crystal	symmetry	system	theory	remark	result	lab value
ZrPd3	Pm-3m	(111) surface	r2SCAN	-	surface formation energy 1.6 J/m²	-
(001)-oriented Ti4LiN5 surface	No. 87	slab: large	BEEF-vdW, on RPBE's structures	-	E_ads(O) from BEEF-vdW 0.29 eV	-
AlGa2InO6	No. 15	-	r2SCANh	-	calculated direct gap Eg^dir 3.75 eV; bandgap calculated with spin–orbit coupling (SOC) 3.71 eV; ρ_calc 5.74 g/cc; energy relative to competing phases 40 meV atom⁻¹	-
WZn2O4	No. 15	Nb replacing W	a hydrogen-like model (on r2SCAN's band mass)	a hydrogen-like estimate	energy of the defect's acceptor level (E_VBM = 0) 0.02 eV; trap depth of the deepest defect level, relative to the nearest band edge 0.02 eV	-
AgCo3N	No. 221	-	r2SCAN	-	volume 11 Å³/atom	-
(0001)-oriented Sb3AsTe6 surface	No. 160	-	r2SCAN+rVV10	-	surface formation energy 0.2 J/m²	-
ZnCd5O6	No. 12	Se at an interstitial site	a hydrogen-like model (on r2SCAN's band mass)	a hydrogen-like estimate	depth of the donor charge transition level from the CBM 0.00 eV; trap depth of the deepest defect level, relative to the nearest band edge 0.06 eV	-
monoclinic GeP	C2/m	(20-1) surface	r2SCAN+rVV10	-	surface formation energy 0.2 J/m²	-
Cu16Mg8PtGe7Te32	I-42m	(001) surface	r2SCAN+rVV10	-	surface formation energy 0.6 J/m²	-
Zn2TaN3	Cmc21	no spin	HSE06	-	volume 14 Å³/atom	-
pyrophyllite dehydroxylate (Al2Si4O11)	-	Zn replacing Al	the study of a defect in DD-RSH-CAM (in r2SCAN+rVV10's lattice)	-	depth of the defect donor level below the conduction band edge (DD-RSH-CAM functional) 6.56 eV; DD-RSH-CAM acceptor transition level of the defect relative to the valence band maximum 4.33 eV; depth of the deepest CTL from the closest band edge (DD-RSH-CAM functional) 4.33 eV	-
PtSi7O16	C2	-	r2SCAN	-	G-modulus 35 GPa; modulus of elasticity 82 GPa	-
Sb2TeSe2	No. 160	-	HSE06+D3	-	formation enthalpy -0.2 eV per atom	-
InCd2Ni	No. 194	-	r2SCAN+rVV10	-	magnetic moment per atom 0.0 μB per atom	-
YIn15Te8Se16	Cm	-	HSEsol	-	calculated VBM–CBM gap 2.2 eV	-
Pd5CaGe2	No. 71	-	r2SCAN	-	magnetic moment per atom 0.0 μB per atom	-
Sr2Nb2O7	Cmc21	-	G0W0 from r2SCAN (with r2SCAN's spin-orbit coupling added)	-	minimum vertical band gap from one-shot GW with spin-orbit coupling 4.81 eV; smallest vertical gap minus band gap by single-shot GW including spin-orbit effects 0.23 eV	-
CuPt6Pd	No. 225	-	r2SCAN	-	incompressibility 250 GPa	-
GaPdZr4	No. 124	-	r2SCAN	-	formation enthalpy -0.5 eV per atom	-
(121)-oriented MoWZr surface	No. 74	-	r2SCAN	-	surface formation energy 2.9 J/m²	-
Ru2MgLa2	No. 127	-	r2SCAN	-	volume 23 Å³/atom	-
TiGeO4	No. 65	-	r2SCAN, harmonic	-	minimum optical phonon frequency at q = 0 (r2SCAN, imaginary given as negative) 117 1/cm; max. phonon frequency at q = 0 (r2SCAN, without NAC) 826 1/cm; lowest cell-doubling phonon frequency (r2SCAN, negative if imaginary) 100 1/cm; largest imaginary phonon frequency (r2SCAN, given as negative, 0 if none) 0 1/cm; maximum phonon frequency (r2SCAN) 844 1/cm; average phonon frequency (r2SCAN) 417 1/cm	-
TiCr2	Fd-3m	dilute Mg solute	r2SCAN	-	enthalpy of solution of Mg 2.10 eV; enthalpy of solution of Mg at saturation 2.10 eV; ΔV per Mg atom 1.3 Å3	-
Mg4Ti5OsO16	P1	(11-2) surface	r2SCAN	may be polar	surface formation energy 1.2 J/m²	-
MgNa2GeO4	No. 7	-	HSE06	-	calculated direct gap Eg^dir 5.24 eV; ρ_calc 3.20 g/cc; energy relative to competing phases -14 meV atom⁻¹	-
AlFeF5	No. 71	-	r2SCAN+U	-	volume 12 Å³/atom	volume = 11.71 Å³/atom (diffraction)
TbRbS2	No. 166	-	r2SCAN+rVV10	-	volume 27 Å³/atom	volume = 27.48 Å³/atom (293 K, diffraction)
Bi4Cu4W7O32Se	No. 1	-	HSE06	-	calculated VBM–CBM gap 1.4 eV	-
Ti4Sr3BaO12	No. 107	F replacing O	the study of a defect (r2SCAN, against HSE06's band edges, with one trapped carrier's self-interaction removed)	-	defect formation energy E_f (EF at midgap, most favorable chemical potentials) -1.51 eV	-
(102)-oriented Cu3IrLa2 surface	No. 69	-	r2SCAN	-	surface formation energy 0.9 J/m²	-
Zn3HgTe4	No. 121	-	r2SCAN+rVV10	-	ρ_calc 6.36 g/cc; energy relative to competing phases 5 meV atom⁻¹; atomization energy per atom 2.41 eV per atom	-
pyrochlore yttrium dititanate	No. 227	-	r2SCAN	-	incompressibility 204 GPa	bulk modulus = 204 GPa (high-pressure X-ray diffraction)